Ga2AsBi (I-42d) by PET-OMat-S (machine-learned potential) -> V/N 28 Å^3/atom
RbAgTe (P63/mmc) by PET-OMat-S+D3(BJ) (machine-learned potential) -> bulk elastic modulus 26 GPa
YLu3Zr2P6 (Amm2), -0.75% biaxial strain in the (010) plane by r2SCAN meta-GGA (remark: without LO-TO splitting) -> maximum zone-center phonon frequency (no LO-TO splitting) 357 cm-1
Sr5Se2S2Te (Cm) by r2SCAN meta-GGA -> hole effective mass (harmonic mean over directions) 0.505 m_0, ω_max(Γ) of the simulation cell 216.4 cm-1, formation energy referenced to the I4/m phases of Sr5Se4Te and Sr5S4Te 4.280 meV atom⁻¹
HfTi2C2N (P3m1) by r2SCAN meta-GGA -> room-temperature resistivity 13 micro-ohm cm
Ag2MnPbSe4 (I-42m) by r2SCAN meta-GGA -> density 5.954 g/cm³, mean nearest-neighbour distance 2.550 Å, lattice constant a 6.005 Å, lattice constant c 12.28 Å, average distance from the Se site to its 4 nearest neighbors 2.624 Å
SiTe (Cmc21) by SG4 (remark: doubtful: it includes the strain energy of another functional's geometry) -> ΔHf 0.0 eV/atom
Hf2ZrRh (P4/mmm) by SevenNet-0 (machine-learned potential) -> C44 3.02 GPa, isotropic Poisson ratio (VRH) 0.466, polycrystalline longitudinal sound velocity 3.271 km s⁻¹, transverse wave speed cT in a polycrystalline solid 0.821 km s⁻¹, elastic-constant Debye temperature TD 102.8 K
germanium nitride (Ge3N4) (P31c), +2.4% biaxial strain in the (11-20) plane by r2SCAN meta-GGA -> V/N 13 Å^3/atom
CdSn3O4 (Amm2) by DFT-LDA -> theoretical band-gap energy 0.0 eV
LaRu2Ga2B (P4/mmm) by vdW-DF3-opt1 -> V/N 16 Å^3/atom
ordered Mg1.5Zn0.5Cu (Cmmm), on the lattice of Mg3Au2Zn by r2SCAN meta-GGA -> DOS within ~0.2 eV of EF 0.291 states/eV per atom, direction-averaged ωp 7.844 eV, orientationally averaged ρλ figure of merit 9.895 10⁻¹⁶ Ω m²
RuPt3Ni2 (P3m1) by optB88-vdW -> theoretical band-gap energy 0.0 eV
anatase titanium dioxide (I41/amd) by HSE06+D3(BJ) -> theoretical smallest direct gap 4.067 eV [expt.: smallest direct gap 3.98 eV (anatase, experiment quoted from earlier work)]
Ca4Po3Te (Pm-3m), +3.6% biaxial strain in the (001) plane, other dimensions held by DFT (PBEsol) (remark: without LO-TO splitting) -> maximum zone-center phonon frequency (no LO-TO splitting) 162 cm-1
BiP5 (Cm) by rev-vdW-DF2 -> ΔHf 0.1 eV/atom
ditungsten nitride (W2N) (Pmmn) by RPA@r2SCAN -> ΔHf -0.2 eV/atom [expt.: W2N (Fm-3m): formation enthalpy -17 kcal/mol (298 K)]
CsGaSe2 (C2/c) by SCAN+rVV10 -> ΔHf -1.1 eV/atom
MnFe2Si (Fm-3m), +1.6% biaxial strain in the (110) plane, other dimensions held by MVS -> DOS within ~0.2 eV of EF 0.953 states/eV per atom, avg. Fermi velocity vF 3.171 10⁵ m/s, spin polarization around the Fermi energy -49.44 %, largest local spin magnetic moment μ_spin 2.822 μ_B
HfH2SeS (C2/m) by HSE06+D3(BJ) -> ΔHf -1.0 eV/atom
rhombohedral barium titanate (R3m), +1.5% uniaxial strain along [11-20] by LDA (VWN) -> theoretical smallest direct gap 2.575 eV [expt.: unstrained BaTiO3 (tetragonal, P4mm): smallest direct gap 3.05 eV (single crystal, 298 K, from k^2 extrapolation, optical absorption edge)]
Ti4ZrN4 (I4/m), -4.5% biaxial strain in the (001) plane by r2SCAN+SOC (remark: doubtful: the average over energy may be far from the value at the Fermi level itself, and can even change the other way) -> DOS within ~0.2 eV of EF 0.421 states/eV per atom
CsSiSe3 (P-1) by HSE06 hybrid DFT -> theoretical band-gap energy 2.4 eV
MoP (P-6m2) by PET-MAD-S 1.6 (machine-learned potential) -> V/N 14 Å^3/atom [expt.: volume 14.35 Å³/atom (diffraction)]